Computed values

Calculations on tetragonal AgPN2 in #122 with PET-OMat-S (machine-learned potential) yield a B0 of 174 GPa.
Calculations on monoclinic Rb2ThAu2Te4 in #12 with PBEsol yield a mean nearest-neighbor separation of 2.968 Å and a b lattice parameter of 4.570 Å.
Calculations on orthorhombic Cs2Pd2PtSe4 in #69 (+1.5% equibiaxial strain in (010), other strain components zero) with MACE-MPA-0 (machine-learned potential) yield an E_strained − E_unstrained of 1.794 meV/atom and a mean in-plane stress (negative in compression) of 0.608 GPa.
With PET-OMat-S (machine-learned potential), we obtain for rhombohedral PtNi3 in #166 (shear strain of +4.5% between the [1-100] and [0001] directions) an E_strained − E_unstrained of 6.752 meV/atom and a shearing stress of 4.019 GPa.
Calculations on orthorhombic CsSc2F7 in #65 with r2SCAN yield a hole effective mass mh* harmonically averaged over directions of 2.747 m0.
With GAM, we obtain for Lu2Cu2S2TeSe in Cm a hole effective mass mh* harmonically averaged over directions of 0.379 m0.
Calculations on cubic inverse perovskite Ca3GeO with HSE06 yield a calculated energy gap of 0.53 eV. As measured, Ca3GeO (Imma) has a band gap of 0.8 eV (powder, diffuse reflectance).
With HSE06, we obtain for tetragonal Ti4PtPd in #123 an enthalpy of formation of -0.65 eV atom⁻¹.
With r2SCAN, we obtain for CaMnF6 in R-3 (+1% biaxial strain in the (0001) plane) a max. atomic spin moment ms of 2.568 μ_B, an E_strained − E_unstrained of 0.142 meV/atom and a mean in-plane stress (negative in compression) of 0.153 GPa.
With HSE06, we obtain for monoclinic HfZr3Al4 in #8 a density of states within about 0.2 eV of the Fermi energy of 0.448 states/eV per atom.
Calculations on rhombohedral Ba3TiS4O in #160 with HSE06 yield a calculated energy gap of 3.22 eV.
Calculations on trigonal Nb2SnS6 in #164 with LDA yield a density of states within about 0.2 eV of the Fermi energy of 0.490 states/eV per atom.
With HSE06, we obtain for cubic TiMnRhPb in #216 (remark: doubtful) a calculated direct gap Eg,dir of 1.116 eV.
Calculations on tetragonal Sc4ZrC4 in #87 with PBEsol yield a ρ(300 K) of 61.0 μΩ·cm.
With GFN1-xTB (tight binding), we obtain for monoclinic GeSi7 in #8 a calculated direct gap Eg,dir of 0.711 eV.
Calculations on tetragonal WPt2Cu in #123 with EAM (force field) yield a B0 of 188 GPa.
Calculations on orthorhombic CaLaIrGa in #38 with PBEsol yield a B0 of 64 GPa.
Calculations on Ag2CaO4 in I41/a with r2SCAN+D3(BJ)-ATM (remark: doubtful: it includes the strain energy of another functional's geometry) yield an enthalpy of formation of -1.14 eV atom⁻¹.
Calculations on tetragonal MgLaCuGa2 in #119 with r2SCAN yield an enthalpy of formation of -0.46 eV atom⁻¹.
Calculations on cubic nickel disilicide in #225 ((110)-plane biaxial strain: +2.25%) with optPBE-vdW yield a density of states within about 0.2 eV of the Fermi energy of 0.322 states/eV per atom, an average band velocity magnitude at EF of 6.760 10⁵ m/s, an E_strained − E_unstrained of 7.816 meV/atom and a mean in-plane stress (negative in compression) of 4.385 GPa.
Calculations on cubic triniobium tin with PET-OMat-S (machine-learned potential) yield an enthalpy of formation of -0.18 eV atom⁻¹. Measurements on NbSn0.3333 (alloy, Pm-3n) find a formation enthalpy of -21.59 kJ/mol (298 K, Knudsen effusion mass spectrometry at high temperature).
Calculations on Mg3Zn2Te5 in I-4m2 with B1WC yield a calculated direct gap Eg,dir of 2.502 eV.
Calculations on In4Sb3As in P3m1 with LDA yield a density of states within about 0.2 eV of the Fermi energy of 0.041 states/eV per atom.
Calculations on rhombohedral ScAs3Se6 in #160 (in the unit cell of ScSb3Se6) with r2SCAN+D3(BJ) (remark: without LO-TO splitting) yield a highest-frequency Γ mode without LO–TO splitting of 266 1/cm.
Calculations on rhombohedral Cd5SSe3Te in #160 (under uniaxial strain of -2.4% in the [11-20] direction) with PET-MAD-S 1.6 (machine-learned potential) yield an E_strained − E_unstrained of 2.356 meV/atom and a longitudinal stress in uniaxial tension (+) or compression (−) of -1.065 GPa.
With HSE06, we obtain for monoclinic Y3Tl3S3TeSe2 in #8 an enthalpy of formation of -1.56 eV atom⁻¹.
Calculations on orthorhombic PdPtGeSi in #26 with HSE06 (remark: doubtful: it includes the strain energy of another functional's geometry) yield an enthalpy of formation of -0.63 eV atom⁻¹.
With PBEsol, we obtain for tetragonal NaSr2Nb3O10 in #123 (remark: without LO-TO splitting) a highest-frequency Γ mode without LO–TO splitting of 927 1/cm.
With r2SCAN, we obtain for KNaCu2Se2 in P-3m1 (-3% biaxial strain in the (0001) plane) a frequency of the lowest Γ-point optical mode (negative values denote imaginary frequencies) of 51.53 1/cm.
Calculations on tetragonal Ta4MoC4 in #87 with LDA (remark: doubtful: it includes the strain energy of another functional's geometry) yield an enthalpy of formation of -0.66 eV atom⁻¹.
Calculations on trigonal Ca2GdO3 in #164 with PBEsol (remark: not the ground state) yield a transverse elastic wave velocity in the polycrystal of 3.817 km/s and an elastic-constant Debye temperature TD of 525.8 K.
Calculations on tetragonal Hf3ZrPd2 in #99 with HSE03 yield a mean atomic volume of 19.6 Å^3/atom.